Tb2O2S (space group P-3m1) / r2SCAN+rVV10 / volume per atom 16.5 Å³ per atom
K6Si2OS6 (space group P21/c) / r2SCAN+rVV10 / volume per atom 25.8 Å³ per atom
TiCdB (space group P63/mmc) / r²SCAN / volume per atom 14.1 Å³ per atom
SBrF8As (space group P21) / r2SCAN+D4 / volume per atom 15.6 Å³ per atom
PbSO4 (space group I41/a) / GGA-PBE / volume per atom 13.9 Å³ per atom
Zr2Hf3BSb3 (space group P63/mcm) / r2SCAN+rVV10 / volume per atom 19.5 Å³ per atom
AlKF3 (space group Fm-3m) / r²SCAN / volume per atom 15.5 Å³ per atom
MgBi2Te4 (space group R-3m) / r2SCAN+rVV10 / volume per atom 32.6 Å³ per atom
Y2SiIBr (space group P3m1) / r²SCAN / volume per atom 31.8 Å³ per atom
Ga4V2Er (space group I4/mmm) / GGA-PBE / volume per atom 16.3 Å³ per atom; vs measured: volume = 16.22 Å³/atom (diffraction)
cubic LaNaCs2Br6 / r2SCAN+rVV10 / volume per atom 37.7 Å³ per atom
LiCr2F6 (space group P42nm) / r2SCAN+U / volume per atom 11.3 Å³ per atom